DFT results

## Ba2GaO3Cl (P4/nmm)
r²SCAN+D3(BJ) results
static permittivity: 15.7

## ZrHfRu2 (P4/mmm)
GGA-PBEsol results
energy of formation: -0.70 eV/atom

## Ca8SnGeP2 (I4/mmm), at 1 GPa
MS-PBEl results
density of states within about 0.4 eV of the Fermi level: 0.362 states/eV per atom

## Sr2PdCu (R3m)
GGA-PBEsol results
bulk modulus: 26 GPa

## Cu2Ga3 (P-3m1), +1.5% uniaxial strain along [0001]
r²SCAN+D3(BJ) results
density of states within about 0.2 eV of the Fermi level: 0.344 states/eV per atom

## orthorhombic HgLi2SiSe2Te2 (Fmm2, orthorhombic), applied [010]–[100] shear of +2.4%
PET-MAD-S 1.6 (machine-learned potential) results
remark: without LO-TO splitting
top optical phonon: 399 cm-1

## tetragonal ordered In0.5Ga0.5Sb (P-4m2, tetragonal), periodic 4/4 multilayer
GGA-PBEsol results
volume: 31.6 Å³/atom

## CsCuC2 (P4/mmm)
HLE16 results
mean electronic relative permittivity: 2.487
long-wavelength refractive index (mean over directions): 1.577
birefringence (extraordinary less ordinary index): 0.316

## tetragonal TbSH (P4/nmm, tetragonal)
r²SCAN results
density of states within about 0.2 eV of the Fermi level: 1.798 states/eV per atom
spin polarisation near the Fermi level: -99.83 %
largest spin moment on one atom: 5.915 μB

## triclinic Sn2BeMgP2As2 (P1, triclinic)
HSE06 results
calculated band gap: 1.53 eV

## Cs2FCl (R-3m)
r²SCAN results
remark: doubtful
hole mass (harmonic mean over directions): 2.917 m_e

## tetragonal Zn3SSe2 (I-4m2, tetragonal), +2.4% biaxial (001) strain at constant perpendicular cell length
HSE06 results
calculated smallest direct gap: 2.455 eV

## Pb3Sn2SeTe4 (I4mm), +2.4% uniaxial strain along [100]
GGA-PBEsol results
energy relative to the unstrained cell: 2.508 meV/atom
uniaxial stress, positive in tension: 1.028 GPa

## cubic Na3Sb (Fm-3m, cubic), [001] axis strained uniaxially by +1%
MACE-MPA-0 (machine-learned potential) results
volume: 26.3 Å³/atom
experimental value: unstrained Na3Sb (P63/mmc): volume = 29.48 Å³/atom (diffraction)

## hexagonal BiCa (P6_3/mmc, hexagonal), -0.8% biaxial strain parallel to (0001)
r²SCAN results
remark: doubtful
energy relative to the unstrained cell: 1.169 meV/atom

## monoclinic ordered AlSb0.6As0.4 (Cm, monoclinic), +2.25% biaxial (001) strain at constant perpendicular cell length
HSE06 results
calculated smallest direct gap: 1.787 eV
energy relative to the unstrained cell: 11.90 meV/atom
mean in-plane stress, positive in tension: 3.035 GPa